Simulation summary

We ran PET-OMAD-S (machine-learned potential) on a neutral Ti vacancy in FeB-type TiSi (Pnma) (32-atom cell, Si-rich) and found that its E_f is 1.48 eV.
We ran PBEsol on a (001) slab of Zr₂Ag (I4/mmm) (thickness t = 6.0 Å) and found that its vacuum work function is 3.83 eV.
We ran PBE+D3(BJ) on a neutral S monovacancy (site 4 of 4) in WMo₃S₈ (Pmm2) (24-site supercell, all Δμ = 0 relative to the elemental phases) and found that its E_f is 3.36 eV.
We ran PET-MAD-S 1.6 (machine-learned potential) on a (11-20) slab of Ge₃C (P3m1) (thickness t = 3.6 Å) and found that its surface energy γ is 0.42 J m⁻².
We ran PBE on a (010) slab of In₃Al₂P₃As₂ (Cm) (thickness t = 8.2 Å) and found that its E_vac − E_CBM is 3.86 eV.
We ran PBE on a neutral O monovacancy (next to 2 Hf) in HfZrO₄ (P-4m2) (24 atoms per supercell) and found that its theoretical max. energy gap near EF is 2.813 eV and its theoretical E_gap (HOMO-LUMO) is 1.234 eV.
When Cd substituting for Mg (next to 8 Mg) in CaMg3 (Fm-3m) (1 in 24) is calculated with r2SCAN, the lattice parameter along the a axis is 7.429 Å, the average distance from the dopant site to its 8 nearest neighbors is 3.188 Å and the per-atom volume change ΔV/V0 is -0.972 %.
We ran PET-OMat-S (machine-learned potential) on rhombohedral LiNbO₃ (R3c) and found that its cell volume per atom is 11.1 Å^3/atom. As measured, it has a volume of 10.61 Å³/atom (293 K, diffraction).
When a substitutional In impurity at the Li site (site 1 of 2) in Li₃Mg₃Ag₂ (Amm2) (1 out of 12) is calculated with PET-OMat-S (machine-learned potential), the substitution energy E_sub is -0.32 eV.
When CaLa (Pm-3m) is calculated with r2SCAN, the bulk modulus K is 23 GPa.
We ran PBEsol on NaSn₅ (P-42₁m) (remark: doubtful) and found that its density of states within about 0.4 eV of the Fermi energy is 0.265 states/eV per atom.
When the (10-10) surface of InAlO3 (P63/mmc) (8.5 Å film) is calculated with PBEsol, the surface energy γ is 1.05 J m⁻².
When a substitutional Sb impurity at the Si site (site 3 of 4) in SiO₂ (P1) (1 out of 8) is calculated with PBE, the M_tot per cell is 1 Bohr magnetons and the maximum local spin moment is 0.233 Bohr magnetons.
We ran PBEsol on K₈Ta₄Sb₄O₂₃N (P4mm) and found that its maximum local spin moment is 0.492 Bohr magnetons.
We ran SevenNet-0 (machine-learned potential) on neutral Ni on the Fe site in FeNiP (P-62m) (27-site supercell, all Δμ = 0 relative to the elemental phases) and found that its E_f is -0.03 eV.
We ran r2SCAN on SnGeSi₄O₁₂ (C2) (remark: doubtful) and found that its hole conductivity effective mass (directional harmonic mean) is 2.998 m_0.